DFT results

crystal & symmetry & case & theory & remark & result & lab value \\
\hline
monoclinic aluminium niobate (AlNbO$_{4}$) & P2$_{1}$ & - & DFT-PBE & - & CBM effective mass 2.59 m_0 & - \\
Ti2HfCN2 & P3m1 & +1.2% biaxial strain in the (0001) plane & PET-OMat-S (machine-learned potential) & - & strain energy 4.646 meV per atom; average of the two in-plane principal stresses (tension taken as positive) 5.883 GPa & - \\
tetragonal GeSi$_{2}$ & I-4m2 & +1% biaxial strain in the (001) plane & MACE-MPA-0 (machine-learned potential) & without LO-TO splitting & ω$_{max}$(Γ) 388 cm-1 & - \\
orthorhombic Sn$_{3}$SiO$_{8}$ & Cmmm & +1% biaxial strain in the (100) plane & GLLB-SC & - & CBM effective mass 0.26 m_0 & - \\
orthorhombic NbV$_{2}$TiO$_{8}$ & Cmm2 & +2.25% shear strain between [001] and [100] & DFT-PBEsol & - & ⟨d$_{NN}$⟩ 1.907 Å; shortest V–neighbor distance in the first coordination shell 1.844 Å; longest V bond length in the first coordination shell 2.036 Å & - \\
rock-salt VN & Fm-3m & - & revPBE & doubtful: the cell's symmetry or starting geometry may have kept it from a lower structure & bulk modulus K 303 GPa & VN (Fm-3m): bulk modulus = 267.7 GPa (film, from elastic constants measured by line-focus acoustic microscopy) \\
Mn3Fe3Sn2N2 & P-4m2 & - & DFT-PBEsol & - & magnetization M 1.12 μB/atom & - \\
rhombohedral SnSi$_{3}$CGe$_{3}$ & R3m & - & GFN1-xTB (tight binding) & - & modulus of rigidity (Hill average) 26.73 GPa; Hill-averaged Young's modulus 73.02 GPa; single-crystal elastic constant C11 132.0 GPa; single-crystal elastic constant C12 61.86 GPa; single-crystal elastic constant C13 73.24 GPa; single-crystal elastic constant C33 138.0 GPa & - \\
BC8 germanium & - & - & DFT-PBEsol & - & mean density of states in a window of roughly ±0.2 eV centred on E$_{F}$ 0.204 states/eV per atom; modulus of rigidity (Hill average) 41.03 GPa; Hill-averaged Young's modulus 101.8 GPa; total-energy difference E − E_Cmcm 22.65 meV per atom; Voigt-Reuss-Hill Poisson ratio ν$_{VRH}$ 0.241; Vickers hardness (empirical model) 6.196 GPa & Ge (Fd-3m): shear modulus = 54.6 GPa, Young's modulus = 132 GPa, Poisson's ratio = 0.27 (298 K), microindentation hardness = 800 kgf/mm² (single crystal) \\
orthorhombic AsVTe$_{4}$ & Cmmm & at 0.5 GPa & DFT-PBE & - & mean density of states in a window of roughly ±0.2 eV centred on E$_{F}$ 0.808 states/eV per atom; spin polarization near the Fermi level 36.37 %; maximum spin magnetic moment on a single atom 1.385 μB & - \\
tetragonal SnIn$_{2}$Ag$_{3}$ & P4/mmm & +2.25% uniaxial strain along [100], other dimensions held & DFT-PBEsol & doubtful & mean density of states in a window of roughly ±0.2 eV centred on E$_{F}$ 0.381 states/eV per atom; strain energy 2.946 meV per atom & - \\
orthorhombic VNb$_{3}$O$_{8}$ & Cmmm & +2.4% uniaxial strain along [001], other dimensions held & DFT-r2SCAN & - & ⟨d$_{NN}$⟩ 2.013 Å; shortest V–neighbor distance in the first coordination shell 2.006 Å; longest V bond length in the first coordination shell 2.108 Å & - \\